When K2NiF4-type O4Sr2Ti (-1% (110) biaxial strain) is calculated with PET-OMat-S (machine-learned potential), the volume per atom is 13.8 Å3/atom. Experiment gives unstrained O4Sr2Ti (I4/mmm) a volume of 13.58 Å³/atom (diffraction).

We ran SCAN on NiAuCu2Sn4 intermetallic (P3m1) and found that its volume per atom is 18.6 Å3/atom.

When wurtzite AlAs (P63mc) (+0.75% uniaxial strain along [1-100]) is calculated with LDA, the volume per atom is 22.6 Å3/atom. Measurements on unstrained AlAs (F-43m) find a volume of 22.67 Å³/atom (diffraction).

We ran PET-MAD-S 1.6 (machine-learned potential) on Cs2SnICl5 (I4mm) (-1.5% biaxial strain in the (100) plane) and found that its volume per atom is 33.9 Å3/atom.

We ran r2SCAN on NbRu (P4/mmm) and found that its volume per atom is 16.0 Å3/atom. Experiment gives it a volume of 15.88 Å³/atom (diffraction).

When Sc3InN4 (scandium indium nitride) (Cmmm) is calculated with PET-MAD-S 1.6 (machine-learned potential), the volume per atom is 11.7 Å3/atom.

We ran PBEsol on γ-F2Sn (P4_12_12) (+2% (001) biaxial strain) and found that its volume per atom is 17.9 Å3/atom. Experimentally, unstrained F2Sn (P212121) has a volume of 18.11 Å³/atom (diffraction).

We ran PET-OMAD-S (machine-learned potential) on CGe4Si5 (R3m) (+2% [1-100] uniaxial strain) and found that its volume per atom is 19.1 Å3/atom.

We ran SevenNet-l3i5 (machine-learned potential) on ZrTiSi2 (Pmc21) (+2.4% biaxial strain in the (001) plane) and found that its volume per atom is 17.0 Å3/atom.

We ran MACE-MPA-0 (machine-learned potential) on O4SiW (I4_1md) and found that its volume per atom is 10.2 Å3/atom.

When SnAl2 intermetallic (Immm) (-1.6% (010) biaxial strain) is calculated with PET-OMAD-S (machine-learned potential), the volume per atom is 19.7 Å3/atom.

When gamma′-Fe3NPd is calculated with MACE-MPA-0 (machine-learned potential), the volume per atom is 11.3 Å3/atom.

We ran r2SCAN on SrTl intermetallic (Pm-3m) and found that its volume per atom is 33.6 Å3/atom. As measured, it has a volume of 32.92 Å³/atom (diffraction).

When 3R-MoS2 (P = 2 GPa) is calculated with optB88-vdW, the volume per atom is 17.6 Å3/atom. In experiments on MoS2 (R3m) at ambient pressure, the volume is 17.61 Å³/atom (diffraction).

We ran PET-OMAD-S (machine-learned potential) on Pb2SnTiO6 (lead tin titanium oxide) (P4/mmm) and found that its volume per atom is 12.8 Å3/atom.

When In3AlAs4 (indium aluminum arsenide) (Pmm2) is calculated with PBE, the volume per atom is 28.0 Å3/atom.

When fcc Nb is calculated with PBEsol, the volume per atom is 18.1 Å3/atom. When Nb (Im-3m) is measured, the volume is 18.56 Å³/atom (diffraction).

We ran r2SCAN on PbSi7 (R3m) and found that its volume per atom is 22.2 Å3/atom.

When Ga2O3 (gallium oxide) (R-3) is calculated with MACE-MPA-0 (machine-learned potential), the volume per atom is 10.5 Å3/atom. In the lab, Ga2O3 (C2/m) shows a volume of 10.44 Å³/atom (273 K, diffraction).

When BLiSe2 (Cm) (P = 10 GPa) is calculated with PBEsol, the volume per atom is 15.3 Å3/atom.

We ran MACE-MPA-0+D3(BJ) (machine-learned potential) on LaAlO3 (lanthanum aluminum oxide) (Imma) and found that its volume per atom is 10.9 Å3/atom. Experiment gives LaAlO3 (Pm-3m) a volume of 11.11 Å³/atom (diffraction).

We ran PBE on MgSeSn4Te4 (I4mm) and found that its volume per atom is 30.9 Å3/atom.

When WMo3N2 (C2/m) (+1% biaxial strain in the (010) plane) is calculated with r2SCAN, the volume per atom is 12.3 Å3/atom.

We ran r2SCAN on Zr3NbMo2N6 (zirconium niobium molybdenum nitride) (Cm) (+1% (010) biaxial strain) and found that its volume per atom is 11.7 Å3/atom.

We ran PBE+U on Gd6Cu16Ge7 (Fm-3m) and found that its volume per atom is 16.4 Å3/atom.

We ran PBE+D3(BJ) on STeW (R3m) and found that its volume per atom is 20.3 Å3/atom.

We ran SevenNet-0 (machine-learned potential) on NaPbZrNbO6 (F-43m) and found that its volume per atom is 14.0 Å3/atom.

We ran PBE on C5Si4Sn (R3m) and found that its volume per atom is 11.6 Å3/atom.

When O8Si3Sn (Imm2) is calculated with PBEsol, the volume per atom is 8.9 Å3/atom.

We ran PET-OMat-S (machine-learned potential) on NiCoSi (Pnma) and found that its volume per atom is 10.8 Å3/atom.

When WO3 (tungsten oxide) (P4/nmm) (-1.5% (100) biaxial strain) is calculated with MACE-MPA-0 (machine-learned potential), the volume per atom is 14.2 Å3/atom. Experimentally, unstrained WO3 (P4/nmm) has a volume of 13.83 Å³/atom (diffraction).

When CoNiGeSi (Pm) is calculated with PBEsol, the volume per atom is 12.3 Å3/atom.